* SmPO4 in P21/c: r2SCAN+D3 total (electronic + ionic) dielectric constant 11; vs lab value: static permittivity = 11.1 (ceramic, at microwave frequency)
* rhombohedral LiSn2As2 in No. 166: r2SCAN+rVV10 P-wave velocity 3.44 km s⁻¹, shear wave velocity 1.81 km s⁻¹, characteristic Debye temperature Θ 202 K
* tetragonal CsAuCl3 perovskite in I4/mmm, on the r2SCAN+rVV10 structure: B3LYP calculated smallest direct band-gap energy E_g,dir 1.35 eV
* half-Heusler titanium cobalt antimonide: PBE+D3 V/N 16 A^3/atom
* orthorhombic LaNiC2 (lanthanum nickel carbide) in No. 38: revPBE+D3 V/N 14 A^3/atom
* cubic YbTe (ytterbium telluride) in No. 225: r2SCAN+D3 (remark: the same as its TO mode, since it is a metal in this method) LO(Γ) frequency 123 cm⁻¹; vs lab value: zone-centre LO phonon = 145 cm⁻¹ (IR)
* 3R-zirconium dichloride: rev-vdW-DF2 calculated smallest direct band-gap energy E_g,dir 1.48 eV
* tetragonal scheelite bismuth vanadate: PBEsol V/N 13 A^3/atom; vs lab value: BiVO4 (Pbcn): volume = 13.51 Å³/atom (diffraction)
* Zr2InC MAX phase in P63/mmc: RPBE cell parameter a 3.387 Å, unit-cell edge length c 15.227 Å; vs lab value: a = 3.34, c = 14.91 Å (MAX phase)
* orthorhombic MnNb2O6 (manganese niobate) in No. 60: PBE ΔE_f -2.4 eV/atom
* Cs2ZnSn3Se8 in P212121: r2SCAN calculated band gap 1.7 eV; vs lab value: band gap = 2.12 eV (orthorhombic)
* cubic CeRu4P12 in No. 204: revPBE+D3 local spin moment on Ce 0.00 Bohr magnetons